Calculated properties

Compound & Symmetry & System & Theory & Remark & Result & experimental value \\
\hline
monoclinic Au$_{4}$Cu$_{2}$Li$_{3}$ & #12 & - & HSE & - & density of states within about 0.2 eV of the Fermi level 0.212 states/eV per atom & - \\
YIn2BiTe4 & P2/m & - & PET-OMat-S (machine-learned potential) & - & shear modulus (Hill average) 16.33 GPa; Young's modulus (Hill average) 40.84 GPa; Poisson's ratio (Hill average) 0.251; longitudinal speed of sound in a polycrystal 2.815 km/s; transverse speed of sound in a polycrystal 1.624 km/s; elastic Debye temperature 164.4 K & - \\
orthorhombic MgGa$_{2}$SnN$_{4}$ & #25 & - & HSE & - & calculated band gap 1.73 eV & - \\
RbMoBr6 & R-3m & - & LAK & - & magnetic moment 0.12 μB/atom & - \\
tetragonal La$_{2}$Pd$_{4}$GaAl$_{3}$ & #115 & -3.6% strain along [001], no Poisson relaxation & HSE & - & density of states within about 0.2 eV of the Fermi level 0.439 states/eV per atom; uniaxial stress, positive in tension -5.955 GPa & - \\
orthorhombic ZrSi & #65 & - & r²SCAN & - & volume 18.3 Å³/atom & ZrSi (Cmcm): volume = 17.49 Å³/atom (diffraction) \\
tetragonal BaMoO$_{4}$ & #88 & under 16 GPa & SCAN & - & electron effective mass 1.99 m_e & - \\
Sn5Ge10Pb & P3m1 & - & GGA-PBEsol & - & volume 27.4 Å³/atom & - \\
Ce1 Cu2 La3 O8 & Amm2 & pressurized to 6 GPa & GGA-PBEsol & - & longest distance from Ce to its first shell of neighbours 2.240 Å; change in volume -3.640 % & - \\
tetragonal LaFeSi$_{3}$ & #107 & -4.5% strain along [110], no Poisson relaxation & MS-PBEl & - & density of states within about 0.2 eV of the Fermi level 0.429 states/eV per atom; energy relative to the unstrained cell 25.31 meV/atom; uniaxial stress, positive in tension -11.18 GPa & - \\
tetragonal Zn$_{2}$SeO & #115 & - & HISS & - & calculated band gap 2.05 eV & - \\
orthorhombic MnGeO$_{2}$ & #36 & - & rev-vdW-DF2 & - & magnetic moment 0.00 μB/atom & - \\
TaMnPd6 & P4/mmm & - & rVV10 & - & bulk modulus 174 GPa & - \\
Na5InF8 & R-3m & started as R-3m & HSE & - & calculated smallest direct gap 6.706 eV; median energy of the optical transitions 15.99 eV & - \\
hexagonal WTa$_{3}$Te$_{8}$ & #187 & under 8 GPa & rev-vdW-DF2 & - & density of states within about 0.4 eV of the Fermi level 0.630 states/eV per atom & - \\
LiNbO3-type ZnSnO$_{3}$ & - & +3.6% strain along [1$\bar{1}$00], no Poisson relaxation & GGA-PBEsol & - & calculated band gap 0.94 eV & unstrained ZnSnO3 (R3c): band gap = 3.4 eV \\
orthorhombic BaSrZr$_{2}$O$_{6}$ & #38 & - & WC & - & calculated band gap 3.13 eV & - \\
rhombohedral PdSnF$_{6}$ & #166 & at the lattice parameters of PdPbF$_{6}$ & r2SCANh & - & calculated band gap 2.17 eV & - \\
monoclinic ScInAl$_{2}$O$_{6}$ & #8 & - & r²SCAN & - & electron effective mass 0.38 m_e & - \\
B19 MoRh & Pmma & -1% biaxial strain in the (100) plane & GGA-PBEsol & - & density of states within about 0.2 eV of the Fermi level 0.754 states/eV per atom; mean Fermi velocity 5.317 10⁵ m/s; energy relative to the unstrained cell 5.833 meV/atom; mean in-plane stress, positive in tension -6.194 GPa & - \\
BaPbCo2O6 & P-6m2 & no spin & GGA-PBEsol & - & volume 12.3 Å³/atom & - \\
infinite-layer LaNiO$_{2}$ & - & - & PBEsol+U & - & calculated band gap 0.00 eV & - \\
hexagonal La$_{2}$PdNiPb$_{2}$ & #187 & - & HSE & - & formation energy -0.67 eV/atom & - \\
tetragonal Cs$_{3}$RuO$_{4}$ & #139 & - & PET-OMat-S (machine-learned potential) & - & shear modulus (Hill average) 9.07 GPa; Young's modulus (Hill average) 24.61 GPa; elastic constant C11 59.37 GPa; elastic constant C12 28.51 GPa; elastic constant C13 17.38 GPa; elastic constant C33 31.13 GPa & - \\
orthorhombic LaPtAlGe & #63 & - & GGA-PBEsol & - & volume 20.7 Å³/atom & - \\
tetragonal KCdPS$_{4}$ & #82 & - & r²SCAN & - & calculated band gap 3.16 eV & - \\
orthorhombic perovskite BaTiO$_{3}$ & - & - & GGA-PBEsol & - & electron effective mass 0.68 m_e & BaTiO3 (P4mm): electron mass = 6.5 m_e \\
monoclinic Sc$_{3}$GaAl$_{4}$N$_{8}$ & #8 & under biaxial strain of +2% in the (010) plane, other dimensions fixed & GW (G0W0@r2SCAN) & - & calculated smallest direct gap 4.316 eV & - \\
rhombohedral Mg$_{4}$Zn$_{3}$O$_{7}$ & #166 & - & r²SCAN & - & volume 9.5 Å³/atom & - \\
tetragonal Zr$_{2}$VMnGe$_{2}$ & #115 & - & LDA & - & volume 15.6 Å³/atom & - \\
rhombohedral MgV$_{2}$O$_{4}$ & #160 & - & r²SCAN & not the ground state & largest spin moment on one atom 1.911 μB & MgV2O4 (tetragonally distorted spinel, I-4m2): ordered moment = 0.47 μB (for V, neutron diffraction) \\
Ti2S & P63/mmc & - & LDA & - & density of states within about 0.2 eV of the Fermi level 0.673 states/eV per atom & - \\